DFT results

At the HSE06+D3 level, thenardite-type Cd2SiO4 shows a G (polycrystalline average) of 47.2 GPa, a polycrystalline Young's modulus E of 127 GPa, a Poisson coefficient ν in the isotropic approximation of 0.342, an elastic modulus C11 of 200 GPa, an elastic modulus C12 of 68.8 GPa and an elastic modulus C13 of 141 GPa.
According to r2SCAN+rVV10, Ce1 O4 P1 (P2_1/c) has a G (polycrystalline average) of 57.4 GPa, a polycrystalline Young's modulus E of 149 GPa, a Poisson coefficient ν in the isotropic approximation of 0.301, an elastic modulus C11 of 267 GPa, an elastic modulus C12 of 75.8 GPa and an elastic modulus C13 of 74.0 GPa. Measurements on Ce1 O4 P1 (P21/c) find a shear modulus of 58 GPa (polycrystal) and a Young's modulus of 150 GPa (polycrystal).
At the vdW-DF3-opt2 level, Ba2YCu4O8 (Cmmm) shows a G (polycrystalline average) of 45.7 GPa, a polycrystalline Young's modulus E of 121 GPa, a Poisson coefficient ν in the isotropic approximation of 0.328, an elastic modulus C11 of 259 GPa, an elastic modulus C12 of 80.6 GPa and an elastic modulus C13 of 111 GPa.
At the optB88-vdW level, matlockite-type BaClF (P4/nmm) shows a G (polycrystalline average) of 20.9 GPa, a polycrystalline Young's modulus E of 54.8 GPa, a Poisson coefficient ν in the isotropic approximation of 0.309, an elastic modulus C11 of 77.1 GPa, an elastic modulus C12 of 28.0 GPa and an elastic modulus C13 of 38.0 GPa. Experimentally, BaClF (P4/nmm) has a C11 of 71.9 GPa (sound velocities), a C12 of 28.2 GPa (sound velocities) and a C13 of 31.9 GPa (sound velocities).